ordered AlP0.4As0.6 (space group I-4m2), (100) surface plane, film thickness 7.9 Å
functional: r²SCAN+D4
ionization potential (IP): 5.72 eV

LuIn3 (space group Pm-3m)
functional: PET-MAD-S 1.6 (machine-learned potential)
E_form: -0.42 eV per atom

InAl5 (space group C2/m)
functional: DFT-PBE
cell parameter a: 5.113 Å
unit-cell edge length b: 8.897 Å
lattice parameter c: 5.077 Å
crystal density: 3.764 g/cm³
average distance from each atom to its closest neighbor: 2.891 Å
lattice parameter β (conventional cell): 107.4 degrees

Te5Se (space group P2), (100) surface plane, film thickness 11.6 Å
functional: HSE06@PBE
ionization potential (IP): 5.26 eV

ScHfRu2 (space group P4/mmm)
functional: PET-OMAD-S (machine-learned potential)
E_form: -0.69 eV per atom

B2 RuAl
functional: DFT-PBEsol
Poisson's ratio ν_H in the Hill approximation: 0.278
longitudinal acoustic velocity (polycrystalline average): 6.796 km/s
aggregate shear-wave velocity V_S: 3.766 km/s
Θ_D (elastic): 528.7 K
experiment: Poisson's ratio 0.28 (polycrystal, experimental column of Table 8)

AuSn4, (001) film, about 10 Å thick, with Pb for the outermost Sn
functional: DFT-r2SCAN
density of states N(E) averaged over approximately E_F ± 0.2 eV: 0.458 states/eV per atom

Mg6CuSb (space group Amm2), neutral vacancy on the Cu sublattice, 32-atom host supercell, chemical potentials taken from the elemental phases
functional: DFT (LDA)
remark: doubtful: it includes the strain energy of another functional's geometry
ΔE_f: 0.08 eV

TiNbSi4 (space group Amm2)
functional: DFT-PBEsol
density of states N(E) averaged over approximately E_F ± 0.2 eV: 0.419 states/eV per atom

MgCu2O3 (space group Pmmn)
functional: PET-OMat-S (machine-learned potential)
volume per atom: 10.4 Å3/atom
experiment: volume 9.94 Å³/atom (diffraction)

Hf2Ni2Al (space group P4/mbm)
functional: MACE-MPA-0 (machine-learned potential)
Hill shear modulus: 54.74 GPa
polycrystalline Young's modulus (Hill): 145.2 GPa
elastic modulus C11: 180.7 GPa
elastic modulus C12: 111.9 GPa
elastic modulus C13: 115.8 GPa
elastic modulus C33: 211.2 GPa

ordered Ga0.25Al0.75P0.75As0.25 (space group R3m), (11-20) surface plane, film thickness 5.8 Å
functional: DFT-PBEsol
ionization potential (IP): 5.46 eV

Ca2SnP2Cl2 (space group Pm)
functional: DFT-r2SCAN
remark: doubtful: it includes the strain energy of another functional's geometry
E_form: -1.37 eV per atom

YAg3AuIn (space group R3m)
functional: DFT-PBEsol
density of states N(E) averaged over approximately E_F ± 0.4 eV: 0.156 states/eV per atom

ScAlSb2 (space group R3m)
functional: DFT-PBE
hole effective mass (harmonic mean over directions): 0.368 m0
Hill shear modulus: 9.05 GPa
polycrystalline Young's modulus (Hill): 25.36 GPa
elastic modulus C11: 60.40 GPa
elastic modulus C12: 29.40 GPa

Sb2Te3 (space group R-3m), sheet, 3 layers
functional: PBE+D3(BJ)
ionization potential (IP): 4.56 eV

ordered Sn0.5Ge0.5O2 (space group I-4m2), Bi substitutional on Sn, 1 in every 5 substituted
functional: DFT (LDA)
remark: doubtful: the moment doesn't fit the electron count, so bands are partly filled on this k-mesh
total magnetic moment per cell: 0.590 Bohr magnetons
highest spin moment of any atom: 0.175 Bohr magnetons

Si3Ge2Sn (space group Imm2)
functional: DFT-PBEsol
E_form: 0.08 eV per atom

orthorhombic Sb2Se3 (space group Pnma), neutral vacancy on the Se sublattice (2-fold site), antimony-rich, 40 atoms/cell
functional: r²SCAN+rVV10
remark: doubtful: it includes the strain energy of another functional's geometry
ΔE_f: 1.33 eV

Pb2SO5 (space group C2/m)
functional: DFT-PBE
volume per atom: 16.6 Å3/atom
experiment: volume 15.61 Å³/atom (diffraction)

stishovite (SiO2), (100) surface plane, film thickness 6.3 Å
functional: DFT (LDA)
remark: doubtful: it includes the strain energy of another functional's geometry
E_surf: 1.80 J m-2
experiment: SiO2 (phase not stated): mean surface energy 0.287 J/m²

CuPt-ordered In0.5Ga0.5P, (11-20) surface plane, film thickness 7.9 Å
functional: HSE06@PBE
conduction band minimum below the vacuum level: 3.87 eV

TaSiC2 (space group P63mc)
functional: DFT-PBEsol
cell parameter a: 3.204 Å
lattice parameter c: 10.98 Å
crystal density: 7.928 g/cm³
average distance from each atom to its closest neighbor: 1.958 Å
shortest interatomic distance: 1.917 Å

MnCo6Pt (space group P4/mmm)
functional: PW91
density of states N(E) averaged over approximately E_F ± 0.4 eV: 1.537 states/eV per atom
spin polarization around the Fermi energy: -13.87 %
highest spin moment of any atom: 1.488 Bohr magnetons